Q: What does MACE-MPA-0 (machine-learned potential) give for B19 TiPt?
A: The average volume per atom is 15.6 Å³/atom.
In experiments on TiPt (Pm-3m), the volume is 16.26 Å³/atom (diffraction).

Q: What does BEEF-vdW give for BiO2 (C2/c)?
A: The average volume per atom is 15.2 Å³/atom.
In experiments on it, the volume is 13.98 Å³/atom (diffraction).

Task: estimate the MACE-MPA-0 (machine-learned potential) result for V<sub>4</sub>C<sub>2</sub>SnGe (P-6m2, hexagonal).
Answer: VRH shear modulus G 83.76 GPa, VRH-averaged elastic modulus E 214.2 GPa, elastic stiffness constant C<sub>11</sub> 299.9 GPa, elastic stiffness constant C<sub>12</sub> 111.4 GPa, elastic stiffness constant C<sub>13</sub> 100.2 GPa and elastic stiffness constant C<sub>33</sub> 237.7 GPa

Task: estimate the HSE06 hybrid DFT result for CuSnBi (R-3m) (at 3 GPa).
Answer: average volume per atom 23.5 Å³/atom

Task: estimate the HSE06 hybrid DFT result for B<sub>5</sub>P<sub>2</sub>AsSb<sub>2</sub> (P1, triclinic) (ordered, space group P1, 56% unlike pairs).
Answer: density 5.067 g/cc, average nearest-neighbor distance 2.029 Å, a 5.924 Å, unit-cell edge length b 5.948 Å and length of lattice vector c 9.059 Å

Q: What does DFT-LDA give for CoO (F-43m) (spins up-up-down-down)?
A: The DOS near E<sub>F</sub> (about ±0.4 eV) is 1.196 states/eV per atom, the highest spin moment of any atom is 1.407 μB and the total energy relative to the calculation initialised with parallel magnetic moments is 1.157 meV per Co atom.
In the lab, CoO (NaCl type) shows an ordered moment of 3.8 μB (for Co, low temperature, type 2 structure, moment 11.5 deg from [001], neutron diffraction).

Task: estimate the HSE06 hybrid DFT result for VAu<sub>2</sub> (Cmcm, orthorhombic) (remark: doubtful: the cells may differ in a second way, such as a distortion that only some of them made, so their differences needn't come from the stated change).
Answer: DOS near E<sub>F</sub> (about ±0.4 eV) 0.317 states/eV per atom

Q: What does GGA-PBEsol give for Cu<sub>2</sub>SiS<sub>2</sub>Se (Imm2, orthorhombic)?
A: The average volume per atom is 18.2 Å³/atom.

Q: What does GGA-PBEsol give for Sc4Ag2MgAl (R-3m)?
A: The average volume per atom is 20.1 Å³/atom.

Task: estimate the r2SCAN meta-GGA result for BaMg2Si2O7 (C2/c) (-1% uniaxial strain along [100]) (remark: without LO-TO splitting).
Answer: highest optical phonon frequency at Γ 1043 cm-1

Task: estimate the DFT-LDA result for TlPb<sub>2</sub>F<sub>5</sub> (I4/mmm, tetragonal).
Answer: frequency of the lowest Γ-point optical mode (negative values denote imaginary frequencies) 26.39 cm-1

Task: estimate the MACE-MPA-0 (machine-learned potential) result for Mg<sub>2</sub>GaBiO<sub>6</sub> (R3, rhombohedral).
Answer: bulk elastic modulus 151 GPa

Q: What does r²SCAN+D3(BJ) give for C24H12 (P21/c) (at 3 GPa)?
A: The longest C–neighbour distance in the first coordination sphere is 1.416 Å and the volumetric change is -13.03 %.

Task: estimate the r2SCAN meta-GGA result for CrRu<sub>2</sub>MgZn (Pmmn, orthorhombic) ((100) plane strained biaxially by +2.25%, remaining dimensions unchanged).
Answer: average nearest-neighbor distance 2.575 Å, shortest center-to-vertex distance in the Cr coordination polyhedron 2.490 Å and longest Cr–neighbour distance in the first coordination sphere 3.150 Å

Q: What does GGA-PBEsol give for Fe<sub>2</sub>CoNi<sub>5</sub> (Pmmm, orthorhombic) (uniaxial strain ∥ [001]: -2.4%)?
A: The DOS near E<sub>F</sub> (about ±0.2 eV) is 0.662 states/eV per atom, the spin polarisation near the Fermi level is -54.09 %, the highest spin moment of any atom is 2.743 μB, the strain-induced change in total energy is 3.315 meV per atom and the uniaxial normal stress (compression negative) is -4.048 GPa.

Q: What does r2SCAN meta-GGA give for TiTaO<sub>4</sub> (I-4m2, tetragonal)?
A: The a is 3.911 Å, the length of lattice vector c is 9.851 Å, the density is 6.455 g/cc, the average nearest-neighbor distance is 1.992 Å, the shortest center-to-vertex distance in the Ta coordination polyhedron is 1.985 Å and the longest Ta–neighbour distance in the first coordination sphere is 1.993 Å.

Task: estimate the PBEsol+DMFT result for FePtCuNi2 (Pm) (Pm order with 43% unlike pairs).
Answer: largest paramagnetic-state d-shell local moment at long times 2.393 μB and instantaneous d-shell moment (maximum over sites) 2.679 μB

Q: What does GGA-PBEsol give for Sr<sub>2</sub>CuSeO<sub>6</sub> (I4/m, tetragonal)?
A: The calculated bandgap is 0.24 eV.

Q: What does optPBE-vdW give for Nb2Pt (P4/nmm)?
A: The formation energy is -0.40 eV/atom.

Q: What does r²SCAN+rVV10 give for LiZrPdIn (P-43m, cubic) (remark: doubtful: it includes the strain energy of another functional's geometry)?
A: The formation energy is -0.53 eV/atom.

Q: What does MVS give for RaCaScNbO6 (F-43m) (remark: doubtful)?
A: The electron band mass is 0.67 m_0.

Task: estimate the PET-MAD-S 1.6 (machine-learned potential) result for U<sub>4</sub>B<sub>3</sub>C<sub>5</sub> (Pmm2, orthorhombic) (uniaxial strain ∥ [100]: +3.6%).
Answer: strain-induced change in total energy 9.879 meV per atom and uniaxial normal stress (compression negative) 7.375 GPa

Q: What does PET-OMat-S (machine-learned potential) give for Mn<sub>2</sub>Co<sub>3</sub> (R-3m, rhombohedral)?
A: The average volume per atom is 11.8 Å³/atom.

Task: estimate the GGA-PBEsol result for C15 ZrCo2 (Fd-3m).
Answer: calculated bandgap 0.00 eV

Q: What does revTPSS give for Kr (Fm-3m, cubic) (at 1.5 gigapascals) (remark: doubtful)?
A: The m<sub>h</sub>* (harmonic average over directions) is 1.621 m_0.

Q: What does vdW-DF3-opt2 give for AgSn<sub>2</sub>Sb (R-3m, rhombohedral) ((0001) in-plane biaxial strain of -0.5%)?
A: The DOS near E<sub>F</sub> (about ±0.2 eV) is 0.425 states/eV per atom and the mean carrier speed at the Fermi energy is 9.501 10⁵ m/s.

Task: estimate the GGA-PBEsol result for Fe3Co2Ni7 (C2).
Answer: DOS near E<sub>F</sub> (about ±0.4 eV) 0.848 states/eV per atom, spin polarisation near the Fermi level -47.85 % and highest spin moment of any atom 2.747 μB

Q: What does MACE-MPA-0 (machine-learned potential) give for CaCoNiSiGe (P4mm)?
A: The VRH shear modulus G is 53.15 GPa, the VRH-averaged elastic modulus E is 135.0 GPa, the elastic stiffness constant C<sub>11</sub> is 166.8 GPa, the elastic stiffness constant C<sub>12</sub> is 46.31 GPa, the elastic stiffness constant C<sub>13</sub> is 75.20 GPa and the elastic stiffness constant C<sub>33</sub> is 154.5 GPa.

Task: estimate the HSE06 hybrid DFT result for W<sub>2</sub>Mo<sub>8</sub>AlNi (P-1, triclinic).
Answer: calculated bandgap 0.00 eV

Task: estimate the r²SCAN+rVV10 result for Ge2Ga2S5 (P-3m1) (-1.2% biaxial strain in the (0001) plane).
Answer: average volume per atom 18.7 Å³/atom

Q: What does r2SCAN meta-GGA give for CsCl-type CoSi (Pm-3m) (+0.8% uniaxial strain along [001])?
A: The average volume per atom is 10.6 Å³/atom.

Q: What does HISS give for LaMn<sub>2</sub> (Fd-3m, cubic) (remark: not the ground state; doubtful)?
A: The average volume per atom is 26.9 Å³/atom.